Calculated properties

zinc-blende AlSb was studied in HSEsol, where its volume equals 28.8 Å³ per atom. As measured, AlSb (F-43m) has a volume of 28.86 Å³/atom (diffraction).

Within r2SCAN, barium tetragermanate-type BaO₉Si₄ (space group P321) is found to have a volume of 11.7 Å³ per atom.

Within r2SCAN, Ba₅Br₅Ge (space group C2/m) is found to have a volume of 40.9 Å³ per atom.

Within HSE06, Cd₂O₇V₂ (space group C2/m) is found to have a volume of 14.2 Å³ per atom. In experiments on Cd2O7V2 (P-1), the volume is 12.79 Å³/atom (296 K, diffraction).

Within LDA, SiTe₂ (space group P3̄m1) is found to have a volume of 26.0 Å³ per atom.

Mn₅Sn₇ (space group I4mm) was studied in r2SCAN, where its volume equals 21.2 Å³ per atom.

Within r2SCAN+rVV10, cristobalite-like GeSe₂ (space group I4̄2d) is found to have a volume of 27.0 Å³ per atom.

Ag₂GeSTe₂ (space group Cmc2₁) was studied in r2SCAN+rVV10, where its volume equals 27.4 Å³ per atom.

GdMn3V4O12 (space group Im-3) was studied in r2SCAN+U, where its volume equals 10.3 Å³ per atom.

Within r2SCAN+rVV10, Li₂Se₃Sn₂ (space group C2/m) is found to have a volume of 23.8 Å³ per atom.

Within r2SCAN, GaNd₄Zn₃ (space group R3̄m) is found to have a volume of 24.9 Å³ per atom.

Sr5Nb5O17 (space group Pnnm) was studied in r2SCAN, where its volume equals 13.7 Å³ per atom. When it is measured, the volume is 13.62 Å³/atom (295 K, diffraction).

Within r2SCAN+rVV10, K₃S₃Sb (space group P2₁3) is found to have a volume of 29.5 Å³ per atom.

CaCu3Pt4O12 (space group Im-3) was studied in r2SCAN, where its volume equals 10.6 Å³ per atom. Experiment gives it a volume of 10.50 Å³/atom (diffraction).

AsBiMnO₅ (space group P1̄) was studied in r2SCAN+U, where its volume equals 13.9 Å³ per atom.

CuInSTe (space group I2₁2₁2₁) was studied in r2SCANh, where its volume equals 25.5 Å³ per atom.